- C16 Zr2Ni (space group I4/mcm, No. 140), uniaxial ε_[110] = +2.25%, ε⊥ = 0: GGA-PBEsol (remark: without LO-TO splitting) top zone-centre optical mode 218 cm⁻¹
- hexagonal SrO (space group P63mc, No. 186), constrained to the BaO lattice: HSE computed bandgap 3.40 eV; vs experiment: unstrained SrO (phase not stated): band gap = 5.7 eV (indirect, approximate)
- rhombohedral Zr4CN3 (space group R-3m, No. 166), at 6 GPa: r2SCAN+SOC volume 12.0 Å^3/atom
- SrMg3SnN4 (space group Cm), +0.75% biaxial strain in the (001) plane: r²SCAN frequency of the lowest Γ-point optical mode (negative values denote imaginary frequencies) 61.27 cm⁻¹
- monoclinic TiPtS2Se2 (space group C2/m, No. 12), constrained to the SnPtS2Se2 lattice: DFT-LDA electronic DOS in a window of about ±0.2 eV centered on the Fermi energy 0.424 states/eV per atom
- tetragonal MgCu2SiS4 (space group I-42m, No. 121): r2SCAN+D3(BJ) volume 18.3 Å^3/atom; vs experiment: MgCu2SiS4 (Pmn21): volume = 18.83 Å³/atom (293 K, diffraction)
- hexagonal CaZnSi (space group P63/mmc, No. 194): HSE volume 21.4 Å^3/atom
- tetragonal CaMoO4 (space group P4/nbm, No. 125): r²SCAN volumetric mass density 4.327 g/cc, average nearest-neighbor distance 1.894 Å, cell length a 5.572 Å, lattice parameter c 4.945 Å, mean distance between the calcium site and the 6 closest atoms 2.452 Å; vs experiment: CaMoO4 (powellite, I41/a): density = 4.23 g/cm³
- trigonal HfZrPtS6 (space group P3m1, No. 156), (0001) in-plane biaxial strain of +2.25%: r2SCAN+D3(BJ) frequency of the lowest Γ-point optical mode (negative values denote imaginary frequencies) 22.91 cm⁻¹
- trigonal Ga2AlAs3 (space group P3m1, No. 156): GGA-PBEsol (remark: without LO-TO splitting) top zone-centre optical mode 374 cm⁻¹
- cubic VRhGe (space group F-43m, No. 216), constrained to the VCoGe lattice: HSE computed lowest direct bandgap 1.850 eV
- NaGaO2 (space group R-3m): rMGGAC optical absorption threshold at 10 per micron 3.023 eV, reflectance (589 nm) 11.75 %, n at 589 nm 2.042, 589 nm extinction coefficient 0.035, n at 193 nm 1.765, 193 nm extinction coefficient 0.405
- SrAl2S4 (space group I422): r²SCAN (remark: without LO-TO splitting) top zone-centre optical mode 518 cm⁻¹
- trigonal NaTlAg2Te2 (space group P-3m1, No. 164), constrained to the NaTlAu2Te2 lattice: r²SCAN computed lowest direct bandgap 0.700 eV
- tetragonal MgGa2GeN4 (space group I-42m, No. 121): GGA-PBEsol effective mass of electrons 0.19 m_0
- monoclinic GeTe2 (space group P21/c, No. 14): HSE06+D3(BJ) (remark: doubtful: the gap is so narrow that the bands may be crossed or inverted) computed lowest direct bandgap 0.758 eV
- MgZn4Se5 (space group R3m): GGA-PBEsol frequency of the lowest Γ-point optical mode (negative values denote imaginary frequencies) 32.39 cm⁻¹, relative permittivity εr (electronic contribution, averaged over directions) 6.846, static refractive index n(0) averaged over directions 2.616
- ZrSi4C5 (space group P3m1): RPA@r2SCAN formation energy per atom -0.16 eV per atom
- β-MoGe2 (space group I4/mmm, No. 139), +3% [001]/[100] shear strain: MS-B86bl electronic DOS in a window of about ±0.2 eV centered on the Fermi energy 0.186 states/eV per atom, mean carrier speed at the Fermi energy 4.105 10⁵ m/s, strain energy per atom 7.749 meV/atom, shear stress 5.207 GPa
- tetragonal CuAl3As2Se2 (space group P-4m2, No. 115): MACE-MPA-0 (machine-learned potential) frequency of the lowest Γ-point optical mode (negative values denote imaginary frequencies) 51.95 cm⁻¹
- Ga2Al2P3Sb (space group R3m): GFN1-xTB (tight binding) bulk modulus B 69 GPa
- hcp Al (space group P63/mmc, No. 194), -0.8% [0001] uniaxial strain: HISS frequency of the lowest Γ-point optical mode (negative values denote imaginary frequencies) 155.4 cm⁻¹
- cubic BaFeO3 (space group Pm-3m, No. 221), (001) in-plane biaxial strain of -0.75%: r²SCAN volume 12.1 Å^3/atom; vs experiment: unstrained BaFeO3 (R3m): volume = 13.08 Å³/atom (293 K, diffraction)
- tetragonal AuGaSe2 (space group P42/m, No. 84): GGA-PBEsol formation energy per atom -0.31 eV per atom
- triclinic RbCdSbBr5Cl (space group P1, No. 1): GGA-PBEsol bulk modulus B 12 GPa
- monoclinic BaCu2SiSe2Te2 (space group C2, No. 5): PET-OMat-S (machine-learned potential) formation energy per atom -0.60 eV per atom
- tetragonal Sn5Ge4Si (space group I-4, No. 82): r2SCAN+SOC formation energy per atom 0.05 eV per atom
- Y6InAgZn4 (space group I4/mmm): GGA-PBEsol bulk modulus B 67 GPa
- cubic Rb2LiYI6 (space group Fm-3m, No. 225): GGA-PBEsol frequency of the lowest Γ-point optical mode (negative values denote imaginary frequencies) -27.73 cm⁻¹
- HfZrSe2Te2 (space group P2/m): BEEF-vdW formation energy per atom -1.08 eV per atom
- hexagonal KLiS (space group P-6m2, No. 187): GGA-PBEsol (remark: doubtful) reciprocal of the direction-averaged inverse hole effective mass 1.143 m_0
- L12 TiPd3 (space group Pm-3m, No. 221), (111) in-plane biaxial strain of -1.5%: HISS frequency of the lowest Γ-point optical mode (negative values denote imaginary frequencies) 124.1 cm⁻¹